DFT results

Compound, Space group, Case, Functional, Remark, Result, experiment
CuBSSe, #9, -, PBEsol, -, incompressibility 114 GPa, -
Au2CuTiTe4, #121, -, PET-MAD-S 1.6 (machine-learned potential), -, incompressibility 58 GPa, -
Zr, Fm-3m, -, PBEsol, doubtful, mean distance d_avg of the 12 nearest atoms from the Zr site 3.158 Å, -
SOI2, P21/c, at 1 GPa, HSE06+D3(BJ), -, calculated Eg^dir 1.921 eV, -
NiAu2Sn4, R-3m, on the lattice of PdAu2Sn4, PBEsol+DMFT, -, maximum long-time d-shell magnetic moment in the paramagnetic phase 0.083 Bohr magnetons; largest unscreened (instantaneous) d-shell local moment 0.966 Bohr magnetons; quasiparticle mass renormalisation 1.112, -
BeCd5Te6, #156, -, PBEsol, -, average volume per atom 31.9 Å3/atom, -
CH4N2O, #62, -, HSE06+BSE, -, lowest direct exciton binding energy 2.669 eV; optical gap (lowest bright exciton) 5.182 eV; n_BSE(589 nm) 1.694, -
rhombohedral BaBiO3, R-3, -1% uniaxial strain along [0001], HSE06, -, calculated E_gap 1.01 eV, -
Cr2GaC MAX phase, -, -, r²SCAN, -, electronic DOS in a window of about ±0.2 eV centered on the Fermi energy 0.729 states/eV per atom; G_VRH 135.6 GPa; polycrystalline Young's modulus (Hill) 333.3 GPa; C11 367.2 GPa; C12 95.24 GPa; C13 137.7 GPa, -
C4H7BrClNS2, Cc, at 1 GPa, HSE06+D3, -, calculated E_gap 3.58 eV, -
Ti2NbCo8Al, #69, (001)-plane biaxial strain: +2%, r²SCAN, -, longest Nb bond length in the first coordination shell 2.746 Å; strain perpendicular to the (001) plane -1.951 %, -
Ta8V, I4/mmm, -, MACE-MPA-0 (machine-learned potential), -, lowest zone-centre optic mode frequency (negative when imaginary) 69.18 1/cm, -
Y3Li4Ge4, #71, -, r²SCAN, -, elastic Debye temperature θD 411.2 K, -
CsMg4SbP2, #123, -, r²SCAN, -, C33 42.17 GPa; C44 8.07 GPa; Poisson's ratio from the Hill-averaged bulk and shear moduli 0.252; polycrystalline longitudinal sound velocity 4.082 km s⁻¹; aggregate shear-wave velocity VS 2.351 km s⁻¹; elastic Debye temperature θD 256.9 K, -
Cd2GePbP4, #82, cell parameters taken from Zn2GePbP4, r²SCAN, -, calculated Eg^dir 0.995 eV, -
Ti3Mo2Al, #123, at 12 GPa, r²SCAN, -, calculated E_gap 0.00 eV, -
InGaO3, #169, -, PBEsol, -, me* 0.32 mₑ, -
CuZn5O6, P3m1, -, LAK, -, electronic DOS in a window of about ±0.4 eV centered on the Fermi energy 0.151 states/eV per atom; electron spin polarization in an energy window around EF -77.59 %; maximum site-projected spin moment 0.657 Bohr magnetons, -
SrAuIn, Pnma, -, SevenNet-l3i5 (machine-learned potential), -, formation energy per atom -0.67 eV atom⁻¹, -
MgHgCd2Te4, #160, -, MACE-MPA-0+D3(BJ) (machine-learned potential), -, C44 9.68 GPa; Poisson's ratio from the Hill-averaged bulk and shear moduli 0.364; polycrystalline longitudinal sound velocity 3.061 km s⁻¹; aggregate shear-wave velocity VS 1.415 km s⁻¹; elastic Debye temperature θD 145.6 K, -
TaNbPd, #129, (001)-plane biaxial strain: -1.5%, SCAN+rVV10, -, electronic DOS in a window of about ±0.2 eV centered on the Fermi energy 0.699 states/eV per atom, -
Lu2Ir5B4, #69, -, r²SCAN, -, formation energy per atom -0.79 eV atom⁻¹, -
CsTlCd2Sb2, #164, -, MACE-MPA-0 (machine-learned potential), -, G_VRH 8.87 GPa; polycrystalline Young's modulus (Hill) 23.13 GPa; C11 33.72 GPa; C12 14.89 GPa; C13 14.74 GPa; C33 23.37 GPa, -
Fe9Co2Pd, #123, -, PBEsol+DMFT, -, maximum long-time d-shell magnetic moment in the paramagnetic phase 2.338 Bohr magnetons; largest unscreened (instantaneous) d-shell local moment 2.640 Bohr magnetons, -
GaSc3N3As, P3m1, -, vdW-DF-cx, -, average volume per atom 16.1 Å3/atom, -
Sr2ZrO2Se2, #139, -, HSE06, -, incompressibility 74 GPa, -
PuSn3, #221, -, PBEsol, not the ground state, average volume per atom 24.2 Å3/atom, volume 24.81 Å³/atom (diffraction)
V3SeS, Cmcm, -, PBEsol+DMFT, -, calculated E_gap 0.00 eV, -
TiMnPtZn, #119, -, PBEsol, -, formation energy per atom -0.41 eV atom⁻¹, -
Hf6CoSe2, #189, [1-100] axis strained uniaxially by +1.6%, MACE-MPA-0 (machine-learned potential), -, strain energy 1.586 meV atom⁻¹; axial stress under uniaxial loading (tensile positive) 1.701 GPa, -
Hf3Ta2C3N2, #139, -, SevenNet-0 (machine-learned potential), without LO-TO splitting, highest phonon wavenumber at q = 0 (without LO–TO splitting) 622 1/cm, -
Sn6Ge5Pb, #156, -, r²SCAN, -, average volume per atom 30.5 Å3/atom, -